compound  space group  case  theory  remark  result  experiment
rhenium hexafluoride  #148  -  DFT-LDA  -  average DOS within approximately ±0.2 eV of the Fermi level 1.001 states/eV per atom; spin polarisation in the vicinity of the Fermi level 96.11 %; largest single-site spin moment (m$_{max}$) 0.683 Bohr magnetons  -
HfSnO$_4$  #115  pressurized to 12 GPa  r²SCAN  -  cell parameter a 3.511 Å; length of lattice vector c 5.169 Å; ρ 9.412 g/cm3; avg. NN distance r$_{NN}$ 2.019 Å; shortest Sn–neighbor distance in the first coordination shell 2.023 Å; longest Sn bond length in the first coordination shell 2.023 Å  -
WPt4  I4/m  -  SevenNet-l3i5 (machine-learned potential)  -  c$_{44}$ 101.2 GPa; Poisson's ratio (Hill) 0.368; polycrystalline P-wave velocity 4.389 km s⁻¹; transverse sound velocity v$_t$ of the polycrystalline aggregate 2.006 km s⁻¹; elastic Debye temperature θ$_D$ 269.8 K  -
Cr7Ir  P4/mmm  -  SevenNet-0 (machine-learned potential)  -  average volume per atom 12.0 Å^3/atom  -
Ba$_2$TlPCl$_2$  #187  (0001)-plane biaxial strain: +4.5%, cell clamped out of plane  GGA-PBEsol  -  electron band mass 0.34 mₑ  -
MoRuCo  #38  -0.5% equibiaxial strain in (001)  r²SCAN  -  cell parameter a 4.203 Å; lattice constant b 2.657 Å; length of lattice vector c 13.93 Å; ρ 10.93 g/cm3; avg. NN distance r$_{NN}$ 2.567 Å; shortest Mo–neighbor distance in the first coordination shell 2.557 Å  -
Hf3B2  P4/mbm  -  OFR2  -  ΔH$_f$ -0.49 eV atom⁻¹  -
MoRu$_2$RhAl$_2$  #99  -  PET-OMat-S (machine-learned potential)  -  ΔH$_f$ -0.52 eV atom⁻¹  -
YUBi$_2$  #123  -  DFT-LDA  without LO-TO splitting  top zone-centre optical mode 162 cm⁻¹  -
Na2CdBr4  Cmmm  -2.25% uniaxial strain along [001], other dimensions held  r²SCAN  -  electron band mass 0.39 mₑ  -
molybdenum ditelluride  #187  pressurized to 2 GPa  r²SCAN+rVV10  -  cell parameter a 3.510 Å; length of lattice vector c 21.35 Å; ρ 7.677 g/cm3; avg. NN distance r$_{NN}$ 2.712 Å; average nearest-neighbor distance at the 3-coordinate Te site 2.712 Å  MoTe2 (hexagonal, P63/mmc) at ambient pressure: density = 7.7 g/cm³ (298 K)
ZrPdGe  P-6m2  -  r²SCAN  -  ρ 8.684 g/cm3; avg. NN distance r$_{NN}$ 2.661 Å; cell parameter a 4.345 Å; length of lattice vector c 3.161 Å; shortest Pd nearest-neighbor distance 2.509 Å  -
CeZnIn  #194  +1.5% equibiaxial strain in (11-20)  SevenNet-0 (machine-learned potential)  -  E(ε) − E(0) 1.486 meV atom⁻¹; average in-plane stress (σ$_{xx}$ + σ$_{yy}$)/2 (tensile > 0) 0.658 GPa  -
B$_4$SbAsP$_2$  #6  [010]–[001] shear strain: +3%  GLLB-SC  -  electron band mass 0.31 mₑ  -
C10H8Br2I2N2Pd  P-1  -  HSE  -  computed E$_g$ 2.92 eV  -
PtAg3Au3In5  P3m1  -  r²SCAN  -  average volume per atom 21.7 Å^3/atom  -
CBr4  C2/c  -  r²SCAN+rVV10+SOC  -  computed E$_g$^dir 2.936 eV  -
FeIr2Al3  P4/mmm  -  HSE  -  net magnetic moment μ 0.01 Bohr magnetons per atom  -
NbZrN$_2$  #187  in the HfZrN$_2$ lattice  r²SCAN  -  average DOS within approximately ±0.2 eV of the Fermi level 0.491 states/eV per atom  -
InCoF$_6$  #148  -  WC  doubtful: it includes the strain energy of another functional's geometry  ΔH$_f$ -2.05 eV atom⁻¹  -
In$_2$SiO  #122  -  DFT-LDA  -  average DOS within approximately ±0.2 eV of the Fermi level 0.107 states/eV per atom  -
beta-tellurium dioxide  #61  uniaxially strained by +0.8% along [001]  r²SCAN+D3(BJ)  -  average volume per atom 15.2 Å^3/atom  unstrained TeO2 (Pbca): volume = 15.36 Å³/atom (diffraction)
yttrium sulfide  #11  -  SOGGA  -  elastic Debye temperature θ$_D$ 319.6 K  -
double perovskite Ca$_2$LaNbO$_6$  -  uniaxially strained by +0.5% along [001]  PET-MAD-S 1.6 (machine-learned potential)  -  average volume per atom 13.9 Å^3/atom  -
Ag  Fm-3m  -1.5% biaxial strain in the (110) plane  HSE  -  computed E$_g$ 0.00 eV  unstrained Ag (Fm-3m): band gap = 0 eV (a metal, no gap)
HfCd  #129  in the HfAg lattice  DFT-LDA  -  computed E$_g$ 0.00 eV  -
CrRhPd6  #123  -  MACE-MPA-0 (machine-learned potential)  -  average volume per atom 15.1 Å^3/atom  -
NiCo$_3$Si$_8$  #65  -  r²SCAN  -  average DOS within approximately ±0.4 eV of the Fermi level 0.266 states/eV per atom  -
Cs$_3$SO$_4$H  #215  -  HSE  -  cell parameter a 6.013 Å; ρ 3.788 g/cm3; avg. NN distance r$_{NN}$ 2.156 Å; shortest O–neighbor distance in the first coordination shell 1.476 Å; longest O bond length in the first coordination shell 1.476 Å  -
SrCaMg$_2$Cu$_4$  #123  uniaxially strained by +2% along [100]  GGA-PBEsol  -  average volume per atom 19.3 Å^3/atom  -
L12 Ni$_3$In  -  [110]–[001] shear strain: +3.6%  DFT-LDA  -  net magnetic moment μ 0.15 Bohr magnetons per atom  -
Os$_6$BSi$_2$  #189  -  r²SCAN  -  average DOS within approximately ±0.2 eV of the Fermi level 0.597 states/eV per atom  -